DFT results

GGA-PBEsol run on MnLaSi2 (Cmcm), ε_biax = +1% in the (010) plane finished: density of states N(E) averaged over approximately EF ± 0.2 eV = 0.478 states/eV per atom, degree of spin polarisation around EF = -23.86 %, largest on-site spin moment = 1.743 μ_B, strain energy per atom = 2.618 meV/atom, direction-averaged in-plane stress σip (positive for tension) = 2.209 GPa [measured: unstrained MnLaSi2 (Cmcm): ordered moment 2.07 μB (for Mn, 2 K, neutron powder diffraction)]
optB88-vdW run on ordered GaP0.5Sb0.5 (P-4m2) finished: calculated band gap Eg = 0.00 eV
GGA-PBEsol run on Na3SbAs2I2 (Fmm2) finished: lowest q = 0 optical phonon frequency ν_opt (minus sign if imaginary) = -104.4 cm^-1
GGA-PBEsol run on Mn2ScLuO6 (P-3m1) finished: magnetic moment = 0.77 Bohr magnetons per atom
PBE0@PBE run on ordered Al0.75In0.25N (Pm-3m), uniaxially strained by -1% along [110] finished: calculated smallest direct gap = 5.404 eV
GGA-PBE run on SnCu2V (Ama2) finished: magnetic moment = 0.17 Bohr magnetons per atom
PET-MAD-S 1.6 (machine-learned potential) run on CaMgGe2Si2 (R3m) finished: V/N = 21.3 A^3/atom
GGA-PBE run on ordered In0.75Ga0.25N (Cm), ε_biax = -1.2% in the (001) plane finished: V/N = 14.7 A^3/atom
GGA-PBE run on CoZrP (F-43m) finished: E_f = -0.97 eV per atom
WC run on rock-salt germanium carbide (Fm-3m) finished: E_f = 1.15 eV per atom
MACE-MPA-0+D3(BJ) (machine-learned potential) run on AlGa2As3 (P3m1) finished: bulk modulus B = 79 GPa
SevenNet-l3i5 (machine-learned potential) run on Ti3Ba4O10 (Cmce), uniaxially strained by -1.5% along [010] finished: strain energy per atom = 1.734 meV/atom, longitudinal stress in uniaxial tension (+) or compression (−) = -2.604 GPa